{"compound": "Fe₂Co₃", "space_group": "I4/mmm, #139", "system": "(001)-oriented surface, 14.2 Å thick film", "method": "DFT (PBE)", "mean distance to the nearest neighbour [Å]": 2.414, "distance between the film's outermost nuclei [Å]": 12.57, "shortest distance between two atoms [Å]": 2.370}
{"compound": "LaBiAl₂O₆", "space_group": "I4̄2m, #121", "system": "(100)-oriented surface, 10.7 Å thick film", "method": "HSE06@PBE", "calculated band gap [eV]": 3.83}
{"compound": "Ta₃NbP₄", "space_group": "C2, #5", "method": "hybrid DFT (HSE06)", "remark": "doubtful: it includes the strain energy of another functional's geometry", "energy of mixing from NbP and TaP in the I41md structure [meV/atom]": -0.993}
{"compound": "TeSe₃", "space_group": "Im3̄m, #229", "method": "DFT (PBEsol)", "bulk modulus [GPa]": 75}
{"compound": "In3Al2GaS2Se4", "space_group": "Cm", "method": "PBE+D3(BJ)", "formation energy [eV per atom]": -0.58}
{"compound": "TaNbAsP", "space_group": "Imm2, #44", "system": "(010)-oriented surface, 5.1 Å thick film", "method": "PW91", "density of states within about 0.2 eV of the Fermi level [states/eV per atom]": 0.970}
{"compound": "AgCuZn2", "space_group": "P4/mmm", "method": "PBE+D3", "density of states within about 0.2 eV of the Fermi level [states/eV per atom]": 0.254, "mean Fermi velocity [10⁵ m/s]": 12.04}
{"compound": "TiVMnCo", "space_group": "P4mm, #99", "system": "(110)-oriented surface, 8.3 Å thick film", "method": "DFT (PBE)", "surface energy [J/m²]": 2.35}
{"compound": "Pd₄Te₅S₃", "space_group": "R3, #146", "method": "PW91", "remark": "doubtful: it includes the strain energy of another functional's geometry", "energy of mixing from PdTe2 and PdS2 in the Pa-3 structure [meV/atom]": 53.43}
{"compound": "cubic SrF₂", "space_group": "Fm3̄m, #225", "system": "(110)-oriented surface, 6.1 Å thick film", "method": "HSE06@PBE", "calculated smallest direct gap [eV]": 7.231}
{"compound": "SnGe₇", "space_group": "Amm2, #38", "system": "Al incorporated on the Sn sublattice (Al_Sn), 1 out of 4", "method": "DFT (r2SCAN)", "density of states within about 0.4 eV of the Fermi level [states/eV per atom]": 0.105}
{"compound": "Cs2AgBiIBr5", "space_group": "I4mm", "method": "DFT (PBE)", "remark": "doubtful: it includes the strain energy of another functional's geometry", "formation energy [eV per atom]": -1.17}
{"compound": "YGa₂N₃", "space_group": "P3m1, #156", "system": "Mn incorporated on the Ga sublattice (Mn_Ga) (site 2 of 2), 1 out of 8", "method": "DFT (r2SCAN)", "substitution energy [eV]": 0.87}
{"compound": "Mo₃ReTe₈", "space_group": "Pmm2, #25", "system": "Sb incorporated on the Te sublattice (Sb_Te) (site 4 of 4), 6.25% Sb-doped", "method": "DFT (PBE)", "density of states within about 0.4 eV of the Fermi level [states/eV per atom]": 0.420}
{"compound": "InGaAlAs₃", "space_group": "P3m1, #156", "method": "PET-OMat-S (machine-learned potential)", "elastic constant C44 [GPa]": 28.75, "Poisson's ratio (Hill average)": 0.261, "Vickers hardness (empirical estimate) [GPa]": 4.878, "longitudinal speed of sound in a polycrystal [km/s]": 4.601, "transverse speed of sound in a polycrystal [km/s]": 2.617, "elastic Debye temperature [K]": 293.9}
{"compound": "HfZrO₄", "space_group": "P2₁/m, #11", "method": "DFT (PBE)", "mean distance from Zr to its 4 nearest neighbours [Å]": 2.074}
{"compound": "CsI", "system": "(110) film, t ≈ 10 Å, outermost Cs atoms replaced with Rb", "method": "DFT (PBE)", "electron affinity [eV]": 2.06}
{"compound": "Zr₂VN₃", "space_group": "P3̄m1, #164", "system": "(101̄0)-oriented surface, 8.1 Å thick film", "method": "DFT (LDA)", "remark": "doubtful", "work function [eV]": 3.70}
{"compound": "Sn₂SiGe", "space_group": "Imm2, #44", "method": "DFT (PBE)", "bulk modulus [GPa]": 48}
{"compound": "TaNbCo₆", "space_group": "P4/mmm, #123", "system": "neutral Nb-on-Ta antisite defect (Nb_Ta), 32-atom supercell, referenced to the pure elements", "method": "DFT (PBE)", "formation energy [eV]": 0.24}
{"compound": "Ge₆Si", "space_group": "P1̄, #2", "system": "Sb incorporated on the Ge sublattice (Sb_Ge) (site 1 of 6), 1 out of 24", "method": "DFT (PBE)", "lattice constant a [Å]": 4.093, "lattice constant b [Å]": 9.099, "lattice constant c [Å]": 9.983, "mean distance from the doped site to its 4 nearest neighbours [Å]": 2.666, "change in volume per atom [%]": 3.175}
{"compound": "BaPb₃S₄O₁₂", "space_group": "Pm, #6", "method": "DFT (LDA)", "calculated band gap [eV]": 3.60}
{"compound": "BC8 Ge", "method": "PET-OMAD-S (machine-learned potential)", "volume [Å³ per atom]": 20.9, "measured": "Ge (Fd-3m): volume = 22.64 Å³/atom (298 K, diffraction)"}
{"compound": "Mg2ZnS3", "space_group": "P-3m1", "system": "(11-20) surface, 9.1 Å film", "method": "HSE06@PBE", "calculated band gap [eV]": 2.05}
{"compound": "ZnSnO₃", "space_group": "R32, #155", "method": "MACE-MPA-0 (machine-learned potential)", "formation energy [eV per atom]": -1.66}
{"compound": "PtPdNi₂Si₃Ge", "space_group": "Pm, #6", "method": "DFT (LDA)", "remark": "doubtful: it includes the strain energy of another functional's geometry", "formation energy [eV per atom]": -0.59}
{"compound": "Ge₂SSe", "system": "sheet", "method": "DFT (r2SCAN)", "calculated widest gap near the Fermi level [eV]": 1.237, "calculated gap between filled and empty levels [eV]": 1.237}
{"compound": "Mg₃Zn₂O₅", "space_group": "C2/m, #12", "system": "(100)-oriented surface, 4.3 Å thick film", "method": "rigid-ion Morse (force field)", "surface energy [J/m²]": 2.91}
{"compound": "YSc₃InN₅", "space_group": "I4mm, #107", "system": "(110)-oriented surface, 6.9 Å thick film", "method": "DFT (PBE)", "electron affinity [eV]": 2.63}
{"compound": "Cs₇RbPb₂Cl₁₂", "space_group": "R32, #155", "method": "PET-MAD-S 1.6+D3(BJ) (machine-learned potential)", "bulk modulus [GPa]": 16}
{"compound": "TiGeSi", "space_group": "Fdd2, #43", "system": "(010)-oriented surface, 4.3 Å thick film", "method": "DFT (PBEsol)", "work function [eV]": 4.21}
{"compound": "chalcopyrite-type ZnGeP₂", "method": "hybrid DFT (HSE06)", "calculated band gap [eV]": 1.97, "measured": "band gap = 2.2 eV"}